Measurements on INU (P4/nmm) find a volume of 24.43 Å³/atom (diffraction).
Task: estimate the vdW-DF2 result for INU in P4/nmm.
Answer: V/N 26.8 Å^3/atom

Task: estimate the HSE06+D3 result for CHF3 in P63 (8 GPa).
Answer: calculated smallest valence-to-conduction band gap at the same k-point 12.63 eV

Task: estimate the HSE06 result for φ-AgIn2 in I4/mcm (+0.75% uniaxial strain along [001]).
Answer: density of states within about 0.2 eV of the Fermi energy 0.336 states/eV per atom

Task: estimate the r²SCAN result for ReCo2Si in Fm-3m (remark: doubtful).
Answer: bulk modulus K 248 GPa

Q: What does r²SCAN give for CsCuBr3 in I4/mmm?
A: The heat of formation is -1.22 eV atom⁻¹.

Q: What does r²SCAN give for Mn6PdPt in Fm-3m?
A: The net magnetization is 3.06 μB per atom.

Q: What does r²SCAN give for CdHgSeTe4Zn3 in Pm (uniaxially strained by -1.5% along [010])?
A: The strain energy per atom is 1.123 meV atom⁻¹ and the uniaxial tensile stress (negative in compression) is -0.763 GPa.

In experiments on Fe3O4 (Fd-3m), the ordered moment is 3.82 μB (for Fe, A site, polarized neutron diffraction).
Task: estimate the vdW-DF result for Fe3O4 (iron(II,III) oxide) in Cmcm (remark: not the ground state).
Answer: density of states within about 0.4 eV of the Fermi energy 0.968 states/eV per atom, spin polarisation of the electronic states near the Fermi level -33.01 % and largest single-site spin moment (m_max) 3.842 μ_B

Task: estimate the PBEsol result for Al2MoTi3 in P-3m1.
Answer: heat of formation -0.38 eV atom⁻¹

Q: What does Stillinger-Weber (force field) give for Cd2S3Se2Zn3 in R3m (uniaxially strained by +2.4% along [0001])?
A: The V/N is 23.3 Å^3/atom.

Q: What does PET-OMAD-S (machine-learned potential) give for Mo2CdC in R3m?
A: The heat of formation is 0.00 eV atom⁻¹.

Q: What does SevenNet-l3i5 (machine-learned potential) give for Cd3Hg3S3Se2Te in Cm?
A: The bulk modulus K is 46 GPa.

Q: What does PBEsol give for Ge2PdPtV2 in Pmc21 (remark: not the ground state)?
A: The density of states within about 0.4 eV of the Fermi energy is 0.803 states/eV per atom, the spin polarisation of the electronic states near the Fermi level is 34.33 % and the largest single-site spin moment (m_max) is 0.955 μ_B.

Task: estimate the PBEsol result for Sn3Mg2Se2Te3 in Immm.
Answer: V/N 27.3 Å^3/atom

Task: estimate the PBEsol result for CoMo3Ru4 in Cmm2.
Answer: density of states within about 0.2 eV of the Fermi energy 0.928 states/eV per atom, G_VRH 128.9 GPa, Young's modulus (Voigt–Reuss–Hill average) 338.0 GPa, νH 0.311, polycrystalline P-wave velocity 6.439 km s⁻¹ and polycrystalline transverse sound velocity 3.372 km s⁻¹

Task: estimate the HSE06 result for HfSi2C3 in P3m1 (at 6 GPa).
Answer: calculated band gap Eg 1.75 eV